Computed values

## LaCuS2 [P21/c]
DFT-r2SCAN results
atomic volume: 20.7 Å³ per atom
experimental value: volume 20.70 Å³/atom (diffraction)

## TlPbOBr [P4/nmm, #129]
HSE06+D3 results
atomic volume: 24.6 Å³ per atom

## Ba₅P₃Cl [P6₃/mcm, #193]
r2SCAN+rVV10 results
atomic volume: 32.1 Å³ per atom

## intermetallic HfIr₂Pt [C2/m, #12]
DFT-r2SCAN results
atomic volume: 15.5 Å³ per atom

## PrCoSi₃ (praseodymium cobalt silicide) [I4mm, #107]
DFT-r2SCAN results
atomic volume: 16.4 Å³ per atom

## Ag3SbS4 [Pmn21]
DFT-r2SCAN results
atomic volume: 24.2 Å³ per atom

## SnIBr [Pnma, #62]
DFT-r2SCAN results
atomic volume: 36.8 Å³ per atom

## intermetallic LiLaBi [P6₃/mmc, #194]
r2SCAN+rVV10 results
atomic volume: 27.0 Å³ per atom